{"formula": "SnCaS3", "sg": "Pnma, no. 62", "xc": "vdW-DF2", "calculated smallest direct gap [eV]": 0.437, "expt.": "SnCaS3 (orthorhombic, Pnma): band gap 1.72 eV (film)"}
{"formula": "MgCu2SiS3Te", "sg": "Cm, no. 8", "xc": "DFT-PBEsol", "calculated smallest direct gap [eV]": 1.135}
{"formula": "AgAsO3", "sg": "C2/m, no. 12", "xc": "r2SCAN50", "calculated smallest direct gap [eV]": 5.231}
{"formula": "Al5C3N", "sg": "P63mc, no. 186", "case": "biaxial ε∥ = -3%, (10-10) plane", "xc": "evGW0@r2SCAN", "calculated smallest direct gap [eV]": 2.280}
{"formula": "Ti2SiGeO8", "sg": "I-4m2", "xc": "HISS", "calculated smallest direct gap [eV]": 5.347, "shear modulus (Hill average) [GPa]": 90.33, "Young's modulus (Hill average) [GPa]": 243.4, "elastic constant C11 [GPa]": 408.0, "elastic constant C12 [GPa]": 178.3, "elastic constant C13 [GPa]": 198.4}
{"formula": "wolframite-type InVO4", "sg": "P2/c", "xc": "hybrid DFT (HSE06)", "calculated smallest direct gap [eV]": 3.037}
{"formula": "ZnMgTe2", "sg": "Pmc21, no. 26", "xc": "GW (G0W0@r2SCAN)", "calculated smallest direct gap [eV]": 2.981}
{"formula": "Fe3Ru3TiHf2Ge3", "sg": "Imm2, no. 44", "xc": "optB86b-vdW", "remark": "doubtful: the gap is so narrow that the bands may be crossed or inverted", "calculated smallest direct gap [eV]": 0.076}
{"formula": "ZnMgO2", "sg": "P3m1, no. 156", "case": "biaxial ε∥ = -1%, (0001) plane", "xc": "r2SCAN0", "calculated smallest direct gap [eV]": 4.356, "expt.": "ZnMgO2 (alloy, P63mc): band gap 4.5 eV (film)"}
{"formula": "tetragonal PbTiO3", "sg": "P4mm", "case": "+2% biaxial strain in the (110) plane", "xc": "evGW0@r2SCAN", "calculated smallest direct gap [eV]": 4.400}
{"formula": "Ti3GeO8", "sg": "Pmmm, no. 47", "case": "at the lattice parameters of Sn3GeO8", "xc": "r2SCANh", "calculated smallest direct gap [eV]": 2.163}
{"formula": "Ba2TiSnO6", "sg": "Fm-3m", "case": "at 6 GPa", "xc": "CAM-B3LYP", "calculated smallest direct gap [eV]": 8.094}
{"formula": "cubic antiperovskite Ca3GeO", "xc": "hybrid DFT (HSE06)", "calculated smallest direct gap [eV]": 0.530, "expt.": "Ca3GeO (Imma): band gap 0.8 eV (powder, diffuse reflectance)"}
{"formula": "AlZnAsTe", "sg": "R3m, no. 160", "xc": "OFR2", "calculated smallest direct gap [eV]": 1.342}
{"formula": "SnSi3", "sg": "Cm", "case": "+3% biaxial strain in the (001) plane, other dimensions held", "xc": "hybrid DFT (HSE06)", "calculated smallest direct gap [eV]": 1.147, "energy relative to the unstrained cell [meV/atom]": 23.73, "mean in-plane stress, positive in tension [GPa]": 5.098}
{"formula": "LiBSe2", "sg": "I-42d, no. 122", "xc": "r2SCAN0", "calculated smallest direct gap [eV]": 3.740}
{"formula": "NaICl2", "sg": "C2/c, no. 15", "case": "biaxial ε∥ = +1%, (001) plane", "xc": "hybrid DFT (HSE06)", "calculated smallest direct gap [eV]": 2.767, "energy relative to the unstrained cell [meV/atom]": 0.212, "mean in-plane stress, positive in tension [GPa]": 0.116}
{"formula": "SnSi7C8", "sg": "P-4m2", "xc": "hybrid DFT (HSE06)", "calculated smallest direct gap [eV]": 1.932}
{"formula": "TlKRb2Br4", "sg": "P2/m, no. 10", "xc": "HLE16", "calculated smallest direct gap [eV]": 5.466}
{"formula": "HfSeH2", "sg": "R3m, no. 160", "case": "biaxial ε∥ = -0.75%, (0001) plane", "xc": "rev-vdW-DF2", "calculated smallest direct gap [eV]": 0.446}
{"formula": "rock salt AgCl", "case": "ε_[111] = +0.8%, uniaxial", "xc": "RS-DDH", "calculated smallest direct gap [eV]": 4.997, "expt.": "unstrained AgCl (Fm-3m): smallest direct gap 5.1 eV (roughly, at an unstated temperature, from the absorption edge)"}
{"formula": "zinc-blende GaN", "sg": "F-43m", "case": "-1.5% uniaxial strain along [111]", "xc": "MS-B86bl", "calculated smallest direct gap [eV]": 1.728, "expt.": "unstrained GaN (zincblende, F-43m): band gap 3.3 eV (0 K)"}
{"formula": "BAlPSb", "sg": "R3m, no. 160", "xc": "WC", "calculated smallest direct gap [eV]": 1.412}
{"formula": "Bi2SrBaS5", "sg": "Cm, no. 8", "xc": "TASK", "calculated smallest direct gap [eV]": 2.164}
{"formula": "Cd3Hg2Se5", "sg": "I-4m2", "case": "+2% uniaxial strain along [100], other dimensions held", "xc": "hybrid DFT (HSE06)", "calculated smallest direct gap [eV]": 0.643, "energy relative to the unstrained cell [meV/atom]": 2.782, "uniaxial stress, positive in tension [GPa]": 1.512}
{"formula": "MgSc2O4", "sg": "R3m", "case": "on the lattice of MgGa2O4", "xc": "DFT-PBEsol", "calculated smallest direct gap [eV]": 4.112}
{"formula": "SnPb7S8", "sg": "Fm-3m, no. 225", "xc": "GW (G0W0@r2SCAN)", "calculated smallest direct gap [eV]": 0.188}
{"formula": "Mg3ZnO2S2", "sg": "C2", "xc": "hybrid DFT (HSE06)", "calculated smallest direct gap [eV]": 3.542}
{"formula": "Zn3CdTe4", "sg": "R3m, no. 160", "case": "ε_[11-20] = +4.5%, uniaxial", "xc": "WC", "calculated smallest direct gap [eV]": 0.858}
{"formula": "HgNaSbSe4", "sg": "I-4, no. 82", "xc": "hybrid DFT (HSE06)", "calculated smallest direct gap [eV]": 2.128, "shear modulus (Hill average) [GPa]": 4.62, "Young's modulus (Hill average) [GPa]": 12.57, "elastic constant C11 [GPa]": 21.15, "elastic constant C12 [GPa]": 9.97, "elastic constant C13 [GPa]": 13.40}
{"formula": "TlZnAs3O6", "sg": "R3, no. 146", "xc": "hybrid DFT (HSE06)", "calculated smallest direct gap [eV]": 4.194}
{"formula": "Sc2In2AlN5", "sg": "R-3m", "xc": "hybrid DFT (HSE06)", "calculated smallest direct gap [eV]": 3.019}